Calculated properties

Within PET-MAD-S 1.6 (machine-learned potential), ordered Sc0.5In0.25Al0.25N (I-4m2, no. 119) (under biaxial strain of +1.6% in the (100) plane) is found to have a mean atomic volume of 11.2 A^3/atom.
Within r2SCAN, ScGe2TaO6 (Fm-3m, no. 225) (P = 1.5 GPa) is found to have a calculated electronic band gap of 1.97 eV.
Within PET-OMat-S (machine-learned potential), ordered Sc0.5In0.25Ga0.25N (P3m1, no. 156) (P3m1 ordering, 10% unlike pairs) is found to have an energy difference ΔE with respect to the P3m1 arrangement having 40% dissimilar-atom pairs of -6.768 meV per atom.
Within SevenNet-l3i5 (machine-learned potential), NaRu3Si2 (P6/mmm, no. 191) is found to have a heat of formation of -0.13 eV atom⁻¹.
Within PBEsol, B2 HfCo is found to have a mean atomic volume of 15.2 A^3/atom. When it is measured, the volume is 15.84 Å³/atom (diffraction).
ordered Zr0.5Ti0.5S2 (P2_12_12, no. 18) was studied in GFN1-xTB (tight binding), where its ΔE relative to P4/nbm equals -86.35 meV per atom.
ordered GeS0.2Te0.8 (Cm, no. 8) was studied in r2SCAN, where its lattice parameter along the a axis equals 7.737 Å, its b lattice parameter equals 4.122 Å, its cell length c equals 16.80 Å, its ρ equals 5.643 g/cc, its mean nearest-neighbor separation equals 2.703 Å and its β (conventional cell) equals 95.81 degrees.
Within r2SCAN+D3(BJ), AsCl5 (P2_1/c, no. 14) (remark: without LO-TO splitting) is found to have a highest Γ-point phonon frequency of 418 cm^-1.
ordered GaSe0.75S0.25 (P3m1, no. 156) was studied in PBE+D3(BJ), where its calculated E_g (direct) equals 0.914 eV.
Within LDA, Li2MnSnS4 (I-42m, no. 121) is found to have a heat of formation of -0.92 eV atom⁻¹.
La2FeScO6 (P4/mmm, no. 123) was studied in PBEsol, where its lattice parameter along the a axis equals 3.934 Å, its cell length c equals 7.736 Å, its ρ equals 6.583 g/cc and its mean nearest-neighbor separation equals 2.077 Å.
Within r2SCAN, ordered Ge0.25Sn0.75O2 (C2/m, no. 12) is found to have a conduction-band effective mass of 0.22 m₀.